{"compound": "SnSi2", "space_group": "Cm", "method": "DFT (LDA)", "heat of formation [eV atom⁻¹]": 0.11}
{"compound": "ordered Hf1.5Zr0.5N", "space_group": "Amm2", "method": "DFT (LDA)", "remark": "doubtful: it includes the strain energy of another functional's geometry", "heat of formation [eV atom⁻¹]": -1.68}
{"compound": "Sc2ZnO4", "space_group": "R3m", "method": "DFT-PBEsol", "heat of formation [eV atom⁻¹]": -2.93}
{"compound": "Ge5SSe4", "space_group": "Immm", "method": "DFT-PBEsol", "heat of formation [eV atom⁻¹]": -0.24}
{"compound": "Ba3Mg2Ta3Sb10", "space_group": "Amm2", "method": "PET-MAD-S 1.6 (machine-learned potential)", "heat of formation [eV atom⁻¹]": -0.16}
{"compound": "Sn3C2Ge", "space_group": "P3m1", "method": "rev-vdW-DF2", "heat of formation [eV atom⁻¹]": 0.73}
{"compound": "SnGeO2", "space_group": "Cmc21", "method": "DFT (LDA)", "remark": "doubtful: it includes the strain energy of another functional's geometry", "heat of formation [eV atom⁻¹]": -1.31}
{"compound": "CoPt6Si", "space_group": "P4/mmm", "method": "DFT (LDA)", "heat of formation [eV atom⁻¹]": -0.17}
{"compound": "ZrSe2", "system": "nanosheet", "method": "PET-OMat-S+D3(BJ) (machine-learned potential)", "heat of formation [eV atom⁻¹]": -1.23}
{"compound": "FeAuNi2", "space_group": "R-3m", "method": "DFT-PBEsol", "heat of formation [eV atom⁻¹]": 0.12}
{"compound": "GaAl2SbAs2", "space_group": "P3m1", "method": "PET-MAD-S 1.6 (machine-learned potential)", "heat of formation [eV atom⁻¹]": -0.41}
{"compound": "Hf3IrSi4", "space_group": "Pm", "method": "r2SCAN+rVV10", "remark": "doubtful: it includes the strain energy of another functional's geometry", "heat of formation [eV atom⁻¹]": -0.65}
{"compound": "Ga2Se2Te", "space_group": "R-3m", "method": "PBE+D3(BJ)", "heat of formation [eV atom⁻¹]": -0.35}
{"compound": "ordered Hf0.5Ti2.5CN", "space_group": "C2", "method": "vdW-DF2", "heat of formation [eV atom⁻¹]": -1.13}
{"compound": "EuNi4Cd2", "space_group": "I4/mcm", "method": "PBE+U", "heat of formation [eV atom⁻¹]": -0.04}
{"compound": "Hg2Bi", "space_group": "Fd-3m", "method": "TPSS", "remark": "doubtful: it includes the strain energy of another functional's geometry", "heat of formation [eV atom⁻¹]": 0.14}
{"compound": "Cu3Ge", "space_group": "P-6m2", "method": "MACE-MPA-0 (machine-learned potential)", "heat of formation [eV atom⁻¹]": 0.13}
{"compound": "ordered PbS0.25Se0.5Te0.25", "space_group": "Pm", "method": "DFT (LDA)", "remark": "doubtful: it includes the strain energy of another functional's geometry", "heat of formation [eV atom⁻¹]": -0.45}
{"compound": "BiScO3", "space_group": "Pm-3m", "method": "SevenNet-l3i5+D3(BJ) (machine-learned potential)", "heat of formation [eV atom⁻¹]": -2.13}
{"compound": "TiTaAl2", "space_group": "P2/m", "method": "PET-OMat-S (machine-learned potential)", "heat of formation [eV atom⁻¹]": -0.14}
{"compound": "SrAl2PbO6", "space_group": "P4/mmm", "method": "DFT-r2SCAN", "heat of formation [eV atom⁻¹]": -2.47}
{"compound": "Ru2CoNiSi8", "space_group": "R3m", "method": "DFT-PBEsol", "remark": "doubtful: it includes the strain energy of another functional's geometry", "heat of formation [eV atom⁻¹]": -0.42}
{"compound": "In2S3", "space_group": "Cc", "method": "DFT (LDA)", "remark": "doubtful: it includes the strain energy of another functional's geometry", "heat of formation [eV atom⁻¹]": -0.63, "experiment": "In2S3 (I41/amd): formation enthalpy = -360 kJ/mol, or -0.74 eV/atom (298 K, thermochemical tables)"}
{"compound": "Mg10AlAs", "space_group": "Amm2", "method": "RPBE", "remark": "doubtful: it includes the strain energy of another functional's geometry", "heat of formation [eV atom⁻¹]": -0.02}